Computed values

Crystal & Symmetry & Theory & Remark & Result & expt. \\
\hline
Y2MgSe4 spinel & - & r2SCAN meta-GGA & - & volume 28 A^3/atom & - \\
(001) tetragonal CsPtGe2Sb surface & I4mm & r2SCAN+rVV10 & - & surface energy per unit area 0.4 J/m2 & - \\
KBi2CuTe4 & P2/m & r2SCAN+rVV10 & - & net magnetic moment μ 0.0 Bohr magnetons per atom & - \\
Pt3Au/Pt(111) under −1.5% strain at 62 °C and 10000 Pa & - & VASP (RPBE) & - & minimum site-exchange energy with the second layer 0.38 eV; O + H reaction barrier 1.27 eV; E_act for OH + H 0.66 eV; log10 of the time to clean the surface in seconds 4.53 & - \\
orthorhombic CsBO2 & Cmc21 & HSE06 hybrid DFT & - & calculated energy band gap 5.5 eV & - \\
Ba2AsI & R-3m & HSE06 hybrid DFT & - & calculated minimum direct energy gap 1.81 eV & - \\
delta-TiN & - & DFT (PBE) & - & volume 10 A^3/atom & volume = 9.51 Å³/atom (diffraction) \\
orthorhombic PbZrF6 & Cmme & r2SCAN meta-GGA & - & crystallographic density D_x 6.07 g/cm^3; formation energy ΔE_cp relative to the most competing phases -10 meV per atom; cohesive energy 5.25 eV per atom & density = 5.9 g/cm³ \\
monoclinic Pb4Sc16O19F18 & C2 & HSE06+D3 & - & volume 12 A^3/atom & - \\
delafossite LuAgO2 & R-3m & HSE06 hybrid DFT & - & calculated minimum direct energy gap 4.34 eV & - \\
rhombohedral YOCl & - & PBEsol ΔSCF, scaled to measurement & - & est. first 4f-to-5d transition energy of Ce(III) in absorption 3.18 eV & - \\
fourfold vacancy beside Sn in HfO2 at Δμ(O) = −3.9 eV & - & VASP (PBEsol, Makov-Payne) & - & defect relaxation energy for the first captured electron 1.39 eV; defect correlation energy U -0.494 eV & - \\
(103) tetragonal Th2SbO2 surface & I4/mmm & r2SCAN meta-GGA & - & surface energy per unit area 1.0 J/m2 & - \\
tetragonal AcGaSi & I41md & r2SCAN meta-GGA & - & volume 25 A^3/atom & - \\
L10 PtCd & - & DFT (PBE) & - & net magnetic moment μ 0.0 Bohr magnetons per atom & - \\
monoclinic TlSnF7 & P21 & r2SCAN+rVV10 & - & hole self-trapping energy 1.78 eV; self-trapped hole level depth 3.58 eV & - \\
SnO with Tl impurities at 10^16.3 cm⁻³, grown at 400 °C under conditions corresponding to 1 on a scale from anion-poor (0) to anion-rich (1) & - & VASP (PBEsol with hybrid band edges) & - & log₁₀(p/cm⁻³) 16.45; chemical-potential supersaturation -0.393 eV & - \\
orthorhombic YUAsTe2 & Cmcm & r2SCAN meta-GGA & - & volume 30 A^3/atom & - \\
SnSe with Na impurities at 10^20.2 cm⁻³, grown at 550 °C under conditions corresponding to 1 on a scale from anion-poor (0) to anion-rich (1) & - & VASP (PBEsol with hybrid band edges) & - & log₁₀(p/cm⁻³) 20.20; log₁₀(solubility/cm⁻³) 20.16; chemical-potential supersaturation 0.0153 eV & - \\
cubic BaPd3 & Pm-3m & DFT (PBE) & - & ΔE_f -0.3 eV per atom & - \\
tetragonal TaP & I41md & r2SCAN+rVV10 & - & ΔE_f -1.0 eV per atom & - \\
tetragonal Gd2Co3P4 & P-4m2 & r2SCAN meta-GGA & - & crystallographic density D_x 7.51 g/cm^3; formation energy ΔE_cp relative to the most competing phases 52 meV per atom; cohesive energy 4.99 eV per atom; density of states at the Fermi level 0.36 per eV per atom & - \\
4H polytype of SiC containing 10^17.9 Al dopant atoms/cm³ after 1400 °C growth in a 10^−2.5 bar hydrogen ambient with anion share 1 followed by annealing at 1400 °C & - & VASP (PBEsol with hybrid band edges) & hydrogen from H2 or its compound with the anion, whichever gives it the lower chemical potential & log₁₀(p/cm⁻³) 15.82; base-10 logarithm of the compensating charge per cubic centimeter 12.87; log₁₀(solubility/cm⁻³) 19.02; chemical-potential supersaturation -0.693 eV & - \\
SmMgNi4 & F-43m & r2SCAN meta-GGA & - & volume 14 A^3/atom & - \\